Calculated properties

ScHf$_2$Ge$_4$VSe$_{12}$ [P312, #149]
functional: r2SCAN+rVV10
atomic volume: 25 Å3/atom

AlBiI$_4$Br$_2$ [P$\bar{1}$, #2]
functional: r2SCAN+rVV10
atomic volume: 40 Å3/atom

HfO2 [Pbca]
functional: r2SCAN
atomic volume: 12 Å3/atom
experiment: HfO2 (P21/c): volume = 11.53 Å³/atom (diffraction)

BeV2O6 [P43212]
functional: r2SCAN+U
atomic volume: 17 Å3/atom